DFT (r2SCAN) run on trigonal Pt2ZnSe3 (No. 164) (remark: doubtful: it includes the strain energy of another functional's geometry) finished: heat of formation = -0.43 eV/atom
DFT-PBE run on tetragonal MnFePt6 (No. 123) finished: net magnetic moment μ = 1.10 μB per atom
PET-OMAD-S (machine-learned potential) run on orthorhombic CoPdSbAs (No. 25), biaxial ε∥ = +2.4%, (001) plane finished: ΔE vs. the undeformed cell = 8.609 meV/atom, average in-plane normal stress (+ tensile, − compressive) = 3.351 GPa
SevenNet-0 (machine-learned potential) run on rhombohedral ordered Si0.1Ge0.9 (No. 160) finished: lowest zone-center optical phonon frequency (negative if imaginary) = 33.11 1/cm
PET-OMAD-S (machine-learned potential) run on Ga3NPAs (P3m1) finished: lowest zone-center optical phonon frequency (negative if imaginary) = 55.05 1/cm
DFT-PBEsol run on tetragonal MnFePt2 (No. 123) (remark: not the ground state) finished: heat of formation = -0.21 eV/atom
r2SCAN+D4 run on CsTe2O6 (R-3m) finished: heat of formation = -1.33 eV/atom
MACE-MPA-0 (machine-learned potential) run on tetragonal ScCu2InS4 (No. 82), biaxial ε∥ = +0.75%, (100) plane finished: V/N = 21.7 Å^3/atom
DFT (LDA) run on Sn5Ge2Si5 (P3m1) finished: heat of formation = 0.16 eV/atom
PBE+D3(BJ) run on trigonal Se (P3221), -0.75% uniaxial strain along [11-20] finished: calculated Eg (direct) = 0.473 eV; vs measured: unstrained Se (P3221): smallest direct gap = 1.95 eV (at an unstated temperature)
DFT-PBE run on rhombohedral TiNbCSi (No. 160) (remark: doubtful: it includes the strain energy of another functional's geometry) finished: heat of formation = -0.61 eV/atom
DFT-PBE run on orthorhombic Ba2TiSnO6 (No. 25), biaxial ε∥ = -0.5%, (010) plane finished: me* = 0.35 m₀
DFT (LDA) run on orthorhombic ordered InCl0.5I0.5 (No. 38) finished: orientationally averaged effective hole mass (harmonic average) = 0.216 m₀
DFT (r2SCAN) run on trigonal Ti3S4Se2 (No. 164) (remark: doubtful: it includes the strain energy of another functional's geometry) finished: heat of formation = -1.45 eV/atom
DFT (r2SCAN) run on YScTaNbO8 (P2) finished: me* = 2.25 m₀
DFT-PBEsol run on HfZr2O6 (P-3m1) finished: heat of formation = -3.55 eV/atom
DFT (r2SCAN) run on fluorite-type SnO2 finished: Hill-averaged Poisson ratio = 0.365; vs measured: SnO2 (P42/mnm): Poisson's ratio = 0.29 (single crystal, Voigt-Reuss-Hill average of ultrasonic elastic constants)
DFT-PBEsol run on hexagonal Ru2Ni (No. 194) (remark: without LO-TO splitting) finished: highest Γ-point phonon frequency = 284 1/cm
SCAN run on SnSi2Ge3 (P3m1) finished: mean density of states in a window of roughly ±0.2 eV centred on EF = 0.024 states/eV per atom
PET-OMat-S (machine-learned potential) run on tetragonal CoCuAl (No. 107) finished: stiffness matrix element C44 = 113.7 GPa, Hill-averaged Poisson ratio = 0.307, polycrystalline longitudinal sound velocity = 5.914 km s⁻¹, transverse elastic wave velocity in the polycrystal = 3.121 km s⁻¹, Debye temperature ΘD from the average sound velocity = 454.4 K
r2SCAN+D4 run on AsSbSe3 (Pnma) finished: calculated Eg (direct) = 0.654 eV
optB86b-vdW run on Pb3Ge7C2 (Cm) finished: mean density of states in a window of roughly ±0.4 eV centred on EF = 0.337 states/eV per atom
DFT-PBE run on trigonal W2Re2S7Se (No. 156) (remark: doubtful: it includes the strain energy of another functional's geometry) finished: heat of formation = -0.54 eV/atom
GFN1-xTB (tight binding) run on Sn3Si (P-4m2), -1.5% biaxial strain in the (100) plane finished: V/N = 30.2 Å^3/atom
DFT-PBEsol run on cubic Ni2MgGe (No. 225) finished: lowest zone-center optical phonon frequency (negative if imaginary) = 138.9 1/cm
DFT-PBEsol run on rhombohedral Li2IrReO6 (No. 146), under biaxial strain of +2% in the (0001) plane, other dimensions fixed finished: ΔE vs. the undeformed cell = 7.414 meV/atom, average in-plane normal stress (+ tensile, − compressive) = 6.467 GPa
GW (G0W0 from PBE) run on hexagonal SiO2 (No. 180) finished: calculated electronic band gap = 8.65 eV; vs measured: SiO2 (phase not stated): band gap = 9.0 eV (300 K)
PET-MAD-S 1.6 (machine-learned potential) run on AuBeSb (P63mc) finished: lowest zone-center optical phonon frequency (negative if imaginary) = 29.16 1/cm
PET-OMat-S (machine-learned potential) run on GaSb (P63mc), on the lattice of InSb finished: isotropic shear modulus μ (Hill approximation) = 21.43 GPa, isotropic Young's modulus in the Voigt–Reuss–Hill (VRH) scheme = 45.55 GPa, stiffness matrix element C11 = 47.65 GPa, stiffness matrix element C12 = 4.63 GPa, stiffness matrix element C13 = -0.03 GPa, stiffness matrix element C33 = 51.84 GPa; vs measured: unstrained GaSb (F-43m): shear modulus = 34 GPa (polycrystal, 298 K), Young's modulus = 85 GPa (polycrystal, 298 K)
DFT-PBEsol run on rhombohedral CdZnSnGeO6 (No. 146), [0001]–[1-100] shear strain: +5.4% finished: ΔE vs. the undeformed cell = 2.769 meV/atom, shear stress τ = 1.413 GPa
PW91 run on rhombohedral Fe5CuSe6 (No. 148), biaxial ε∥ = +1.5%, (0001) plane finished: mean density of states in a window of roughly ±0.4 eV centred on EF = 0.984 states/eV per atom, spin polarization near EF = -36.35 %, largest local magnetic moment (spin contribution) = 2.557 μB
PBE+D3(BJ) run on tetragonal ordered Rb0.5K0.5Cl (No. 123), +1.5% [100] uniaxial strain finished: total (electronic + ionic) dielectric constant = 5.4